DFT results

Crystal	Symmetry	Case	experiment	Theory	Result
Ni	Fd-3m	-	Ni (Fm-3m): ordered moment = 0.62 μB (for Ni, neutron scattering)	DFT (LDA)	spin polarization near EF -55.44 %; highest spin magnetic moment among all atomic sites 0.439 μB
β-Ge₃N₄	-	+2% (0001) biaxial strain	-	PBE0@PBE	calculated energy band gap 3.4 eV